Calculated properties

crystal, space group, expt., functional, energy of formation [eV per atom]
Ge2As2Te5, P-3m1, -, r2SCAN+rVV10, -0.01
Bi5Fe2O12, C2/m, -, r2SCAN+rVV10, -1.33
KGd2CuSe4, Cmcm, -, r2SCAN+rVV10, -1.75
ScMnAl4, I4/mmm, -, r²SCAN, -0.42
MoNiB2, Pnma, -, r²SCAN, -0.39
Er5S7, C2/m, -, r²SCAN, -2.39
Ba7CdTa32O88, P312, -, r²SCAN, -3.15
Pd13S2, P-1, -, r2SCAN+rVV10, -0.10
Cd(OH)Cl, P63mc, "formation enthalpy = -498 kJ/mol, or -1.29 eV/atom (powder, 298 K, observed value from the National Bureau of Standards thermochemical tables)", r2SCAN+rVV10, -1.33
PbSn4Te5, R-3m, -, r2SCAN+rVV10, -0.32
Cu3As, I-43d, Cu3As (phase not stated): formation enthalpy = -2.8 kcal/mol (298 K), PBEsol, 0.01
WAs2, C2/m, -, r²SCAN, -0.07